{"formula": "B19 MoPt", "xc": "vdW-DF2", "cell volume per atom [Å^3/atom]": 16.7}
{"formula": "AgSbO₃", "sg": "Fd3̄m", "xc": "r2SCANh", "lattice parameter a [Å]": 10.255, "experimental value": "a = 10.32 Å (pyrochlore type, X-ray powder diffraction)"}
{"formula": "Ba₂YInTe₅", "sg": "Cmc2₁", "xc": "rVV10", "computed smallest valence-to-conduction band separation at the same k-point [eV]": 0.53, "experimental value": "band gap 1.36 eV (powder, diffuse reflectance)"}
{"formula": "CuCrO₂", "sg": "R3̄m", "xc": "MS2", "aggregate shear modulus [GPa]": 60.7, "polycrystalline elastic modulus E [GPa]": 163, "effective isotropic Poisson ratio": 0.342, "elastic stiffness constant C11 [GPa]": 231, "elastic stiffness constant C12 [GPa]": 81.5, "elastic stiffness constant C13 [GPa]": 142, "experimental value": "C11 242 GPa (experimental value quoted from Aktas et al.)"}
{"formula": "MoBr₃", "sg": "Pmmn", "xc": "SCAN", "spin moment of molybdenum [Bohr magnetons]": 1.96}
{"formula": "β-GaS", "sg": "P63/mmc", "xc": "PBE+D3", "formation energy per atom [eV/atom]": -0.67, "experimental value": "formation enthalpy -194.1 kJ/mol, or -1.006 eV/atom (298 K)"}
{"formula": "TbPO4", "sg": "I41/amd", "xc": "revPBE+D3", "aggregate shear modulus [GPa]": 59.7, "polycrystalline elastic modulus E [GPa]": 157, "effective isotropic Poisson ratio": 0.318, "elastic stiffness constant C11 [GPa]": 273, "elastic stiffness constant C12 [GPa]": 27.0, "elastic stiffness constant C13 [GPa]": 94.8}
{"formula": "fayalite (Fe₂SiO₄)", "xc": "HSEsol", "lattice parameter a [Å]": 10.357, "cell parameter along the b axis [Å]": 6.026, "lattice parameter c [Å]": 4.783, "experimental value": "a = 10.488, b = 6.094, c = 4.822 Å (diffraction, on the paper's own axes)"}
{"formula": "Gd₅Si₃", "sg": "P6₃/mcm", "xc": "RPBE", "lattice parameter a [Å]": 8.666, "lattice parameter c [Å]": 6.465, "experimental value": "a = 8.51, c = 6.39 Å (Mn5Si3 type)"}
{"formula": "siderite (FeCO3)", "sg": "R-3c", "xc": "RPBE", "lattice parameter a [Å]": 4.779, "lattice parameter c [Å]": 15.931, "experimental value": "a = 4.689, c = 15.373 Å (siderite, calcite type)"}
{"formula": "La5Si3", "sg": "I4/mcm", "xc": "HSE06", "cell volume per atom [Å^3/atom]": 28.2, "experimental value": "volume 28.05 Å³/atom (diffraction)"}
{"formula": "cubic FeV₂O₄", "xc": "HSE06+D3, Reuss's bound, as under hydrostatic pressure", "remark": "D3 may have made this false", "bulk elastic modulus [GPa]": 168}